First-principles data

With DFT (r2SCAN), we obtain for tetragonal CoF2 in P4_2/mnm a density ρ of 4.64 g/cm^3, an E_hull (compound itself excluded from the hull) of -259 meV per atom and a cohesive energy of the solid of 4.41 eV/atom. Experiment gives CoF2 (P42/mnm) a density of 4.46 g/cm³ (tetragonal) and a cohesive energy of 4.37 eV per atom (heats of formation).

With DFT (r2SCAN), we obtain for tetragonal Al2Mn3Ta in I4/mmm a largest local moment of 3.29 Bohr magnetons, a saturation magnetization of 1.10 T, a magnitude of the spin polarisation of the Fermi-level density of states of 1 % and an energy of the lowest non-ferromagnetic order relative to the ferromagnetic state of 18 meV per magnetic atom.

With DFT (PBE), we obtain for trigonal Cl2Gd3H2O2 in P-3m1 a largest local moment of 6.86 Bohr magnetons, a saturation magnetization of 0.42 T, a magnitude of the spin polarisation of the Fermi-level density of states of 38 % and an energy of the lowest non-ferromagnetic order relative to the ferromagnetic state of -24 meV per magnetic atom.

Calculations on SrEuNI in C2/m with DFT (r2SCAN) yield a density ρ of 6.07 g/cm^3, a cohesive energy of the solid of 3.84 eV/atom and a D(EF) of 0.14 per eV per atom.

With DFT (r2SCAN), we obtain for orthorhombic Cu2S4SnTl2 in Ibam a density ρ of 6.28 g/cm^3, an E_hull (compound itself excluded from the hull) of 35 meV per atom and a cohesive energy of the solid of 3.42 eV/atom.

With DFT (r2SCAN), we obtain for Cs2PdBr4 in Cmce a formation energy of -1.39 eV/atom.

With DFT (r2SCAN), we obtain for hexagonal Co3GaSn2 in P6/mmm an energy gain of noncollinear order over the lowest collinear state of 0.0 meV per magnetic atom, an energy gain of noncollinear order at fixed geometry of 0.0 meV per magnetic atom, an E(lowest coplanar or collinear) − E(noncoplanar) of 0.0 meV per magnetic atom, a stabilization energy of the most stable spin configuration found, collinear or not, relative to the trial's own configuration of 0.0 meV per magnetic atom, a net magnetisation per magnetic atom with non-collinear spins allowed of 0.00 Bohr magnetons and a net magnetization after relaxing the spin orientations of 0.00 T.

With DFT (PBE), we obtain for Ta3WB3 in Cmcm a total magnetic moment per atom of 0.00 μB per atom.

With r2SCAN+rVV10, we obtain for tetragonal BrI4Nb in I4 a calculated Eg of 1.07 eV.

With DFT (r2SCAN), we obtain for 2H-NaS2Ta a mean atomic volume of 17.6 Å³/atom.

With DFT (r2SCAN), we obtain for CaIrP in I41md a total magnetic moment per atom of 0.00 μB per atom.

With hybrid DFT (HSE06), we obtain for trigonal CuS2Sc in P3m1 a calculated Eg of 1.86 eV. Experiment gives it a band gap of 1.8 eV (optical absorption).

Calculations on Gd2MnTe4 in Fd-3m with DFT (r2SCAN) yield a total magnetic moment per atom of 2.71 μB per atom.

Calculations on orthorhombic AsRuTi in Ima2 with r2SCAN+rVV10 yield a density ρ of 8.43 g/cm^3, an E_hull (compound itself excluded from the hull) of -38 meV per atom, a cohesive energy of the solid of 5.70 eV/atom and a D(EF) of 0.50 per eV per atom.

With DFT (r2SCAN), we obtain for tetragonal Hf3Pt4Sb4 in I-42m a density ρ of 11.87 g/cm^3, an E_hull (compound itself excluded from the hull) of -125 meV per atom and a cohesive energy of the solid of 5.69 eV/atom.

Calculations on triclinic Cl3I3O7S2 in P1 with PBE+D3 yield a total magnetic moment per atom of 0.00 μB per atom.